DFT results

crystal & symmetry & system & method & remark & highest optical phonon frequency at Γ [cm⁻¹] & lab value \\
\hline
NbAlB$_4$ & Pmmm, no. 47 & - & MACE-MPA-0 (machine-learned potential) & without LO-TO splitting & 802 & - \\
BeZnS$_2$ & P3m1, no. 156 & +3% biaxial strain parallel to (0001) & GGA-PBE & without LO-TO splitting & 543 & - \\
SiSn & R-3m & +2% biaxial strain in the (11-20) plane & GGA-PBEsol & without LO-TO splitting & 420 & - \\
NbSe2 & R-3m & - & rev-vdW-DF2 & without LO-TO splitting & 302 & - \\
PbSi$_3$ & P-4m2, no. 115 & constrained to the SnSi$_3$ lattice & PET-OMAD-S (machine-learned potential) & without LO-TO splitting & 466 & - \\
Y2In3BN6 & Cm & - & PET-MAD-S 1.6 (machine-learned potential) & without LO-TO splitting & 1380 & - \\
Li$_2$IrGa & F-43m, no. 216 & - & GGA-PBEsol & without LO-TO splitting & 447 & - \\
Ti$_2$GaB & P6$_3$/mmc, no. 194 & - & GGA-PBEsol & without LO-TO splitting & 616 & - \\
KLaTi$_2$O$_6$ & Amm2, no. 38 & +2% strain along [001], no Poisson relaxation & GGA-PBE & without LO-TO splitting & 697 & - \\
anatase (TiO$_2$) & - & -1% [001] uniaxial strain & revPBE & without LO-TO splitting & 592 & unstrained TiO2 (anatase, I41/amd): highest zone-centre phonon 639 cm⁻¹ (powder, Raman) \\
double perovskite Ba$_2$YBiO$_6$ & - & - & GGA-PBE & without LO-TO splitting & 680 & - \\
TaMoS2Se2 & P-6m2 & +2.4% biaxial strain in the (0001) plane, other dimensions held & PBE+D3(BJ) & without LO-TO splitting & 383 & - \\
ordered MoSe$_{0.5}$Te$_{1.5}$ & P3m1, no. 156 & -2% [0001] uniaxial strain & rVV10 & without LO-TO splitting & 296 & - \\
Ge3Sn3N8 & P-6 & - & SevenNet-0 (machine-learned potential) & without LO-TO splitting & 780 & - \\
SrLuAl4Ge4 & P2/m & - & PET-MAD-S 1.6 (machine-learned potential) & without LO-TO splitting & 336 & - \\
BaAg$_2$ZrTe$_4$ & Cmm2, no. 35 & - & GGA-PBE & without LO-TO splitting & 233 & - \\
wurtzite InN & P63mc & - & revPBE & without LO-TO splitting & 519 & InN (F-43m): highest zone-centre phonon 457 cm⁻¹ (film, Raman scattering) \\
TiMo$_3$ & Cmmm, no. 65 & - & SevenNet-l3i5 (machine-learned potential) & without LO-TO splitting & 230 & - \\
MgNi2O3 & P-3m1 & - & PET-OMat-S (machine-learned potential) & without LO-TO splitting & 573 & - \\
coesite (SiO2) & C2/c & -4.5% biaxial strain in the (001) plane, other dimensions held & GGA-PBEsol & without LO-TO splitting & 1311 & unstrained SiO2 (P42/mnm): highest zone-centre phonon 966.2 cm⁻¹ (Raman) \\
Al$_3$NP$_2$ & I-4m2, no. 119 & - & SevenNet-l3i5 (machine-learned potential) & without LO-TO splitting & 505 & - \\
Ge3C & P2/m & - & r²SCAN & without LO-TO splitting & 867 & - \\
orthorhombic CrB & - & -1% [010] uniaxial strain & r²SCAN & without LO-TO splitting & 836 & - \\
Li$_2$TiSiO$_5$ & P4/nmm, no. 129 & +1.5% biaxial strain parallel to (001) & GGA-PBEsol & without LO-TO splitting & 965 & - \\
wurtzite Si$_{0.5}$Ge$_{0.5}$ & P6$_3$mc, no. 186 & +2.4% biaxial strain parallel to (0001) & vdW-DF-cx & without LO-TO splitting & 389 & Si0.5Ge0.5 (diamond-type random alloy, Fd-3m): highest zone-centre phonon 490 cm⁻¹ (film, 300 K, Raman scattering) \\
TaTe$_2$ & P6$_3$/mmc, no. 194 & - & r²SCAN+rVV10 & without LO-TO splitting & 218 & - \\
cinnabar (HgS) & P3$_2$21, no. 154 & -3% biaxial (0001) strain at constant perpendicular cell length & PET-OMat-S+D3(BJ) (machine-learned potential) & without LO-TO splitting & 315 & unstrained HgS (cinnabar, P3121): highest zone-centre phonon 347.6 cm⁻¹ (powder, Raman spectroscopy) \\
LuInGa2O6 & Cm & - & MACE-MPA-0 (machine-learned potential) & without LO-TO splitting & 662 & - \\
tetragonal BiOCl & P4/nmm & - & PET-OMat-S+D3(BJ) (machine-learned potential) & without LO-TO splitting & 483 & - \\
NiAs-type AlP & - & +1% biaxial (0001) strain at constant perpendicular cell length & DFT-LDA & without LO-TO splitting & 435 & - \\
ordered Ba$_2$Hg$_{0.5}$Cd$_{0.5}$Sn & R-3m, no. 166 & - & SevenNet-0 (machine-learned potential) & without LO-TO splitting & 62 & - \\
fluorite-type Al$_2$Cu & - & +3% biaxial (001) strain at constant perpendicular cell length & GGA-PBE & without LO-TO splitting & 265 & - \\